DFT (PBEsol) run on zinc-blende CdS (F-43m), (110) surface, 6.2 Å film finished: average nearest-neighbour interatomic distance = 2.473 Å, film thickness (nucleus to nucleus) = 4.401 Å, min. internuclear distance = 2.450 Å
SevenNet-l3i5 (machine-learned potential) run on ferroelectric LiNbO3 (R3c) finished: mean atomic volume = 11.1 Å³/atom; vs expt.: volume = 10.62 Å³/atom (diffraction)